zinc-blende beryllium polonide in F-43m, no. 216
functional: r2SCAN
volume per atom: 25.3 Å³/atom

Cu3Au-type TiIr3
functional: OFR2
volume per atom: 14.2 Å³/atom
experiment: volume 14.36 Å³/atom (diffraction)

orthorhombic V2Zn3HgGa2 in Fmmm, no. 69
functional: PBEsol
volume per atom: 14.5 Å³/atom

monoclinic TiSn7O16 in C2, no. 5
functional: r2SCAN
volume per atom: 11.7 Å³/atom

monoclinic TaMo in C2/m, no. 12
functional: EAM (force field)
volume per atom: 16.7 Å³/atom

tetragonal MoPd8 in I4/mmm, no. 139
functional: MEAM (force field)
volume per atom: 14.8 Å³/atom

tetragonal ordered Zr0.5Ti0.5O2 in I-4m2, no. 119
functional: HSE06
volume per atom: 12.8 Å³/atom

monoclinic BaCoGa2 in P2_1/m, no. 11
functional: r2SCAN
volume per atom: 21.6 Å³/atom

tetragonal Hf2Al in I4/mcm, no. 140
functional: PET-OMAD-S (machine-learned potential)
volume per atom: 19.8 Å³/atom

Cr3GaC in Cmcm
functional: PBEsol
volume per atom: 10.9 Å³/atom

tetragonal Y4BiTe3 in I4/mmm, no. 139
functional: MACE-MPA-0 (machine-learned potential)
volume per atom: 30.1 Å³/atom

monoclinic sodium nickel oxide in P2_1/c, no. 14
functional: r2SCAN
volume per atom: 9.8 Å³/atom
experiment: NaNiO2 (C2/m): volume 9.98 Å³/atom (diffraction)

monoclinic La4Pd4Zn3Sn in Pm, no. 6
functional: HSE06
volume per atom: 22.4 Å³/atom

tetragonal Co4Fe3Ni in P-4m2, no. 115
functional: SevenNet-l3i5 (machine-learned potential)
volume per atom: 10.9 Å³/atom

trigonal Sr3Fe2PbO9 in P-3m1, no. 164
functional: SevenNet-l3i5 (machine-learned potential)
volume per atom: 13.2 Å³/atom

hexagonal Pd6Sn2Si in P-62m, no. 189
functional: r2SCAN
volume per atom: 16.1 Å³/atom